DFT results

cubic perovskite BaNbO3 (No. 221), Y dopant on a Ba site, on 1 of 8 sublattice sites | r2SCAN (remark: doubtful: a label or description may not fit the structure that was computed) | avg. dopant–NN distance (12 neighbors): 2.841 Å
Pb3SSe2 (No. 11), (010) slab, 4.3 Å thick | HSE06 | mean NN distance: 2.765 Å | geometric slab thickness excluding atomic radii: 2.112 Å | min. internuclear distance: 2.704 Å
ZnHg7Se2Te4S2 (No. 1) | PBEsol | average distance d_avg from Hg to the 4 nearest atoms: 2.750 Å
LaYRh4Si4 (No. 123), neutral Y vacancy, relative to the pure elements, supercell of 40 atoms | r2SCAN-L (remark: doubtful: it includes the strain energy of another functional's geometry) | E_f: 4.06 eV
manganese monoboride (No. 63) | r2SCAN | electronic DOS in a window of about ±0.4 eV centered on the Fermi energy: 0.339 states/eV per atom | spin polarization P close to the Fermi level: 3.38 % | largest local magnetic moment (spin contribution): 2.139 Bohr magnetons
GaAlSe3 (No. 36) | evGW0@r2SCAN | calculated E_g: 3.02 eV
lanthanum scandate (No. 11), neutral Sc-on-La antisite, calculated in a cell of 30 atoms | HISS | calculated maximum gap around the Fermi energy: 5.940 eV | calculated energy gap between occupied and unoccupied states: 5.940 eV [measured: undoped LaScO3 (Pnma): band gap 6.0 eV (onset of optical conductivity)]
ZnGa3Al12 (P4/mmm), In substituting for Al (site 3 of 5), 1 in 24 | PBEsol | substitution energy E_sub: 0.58 eV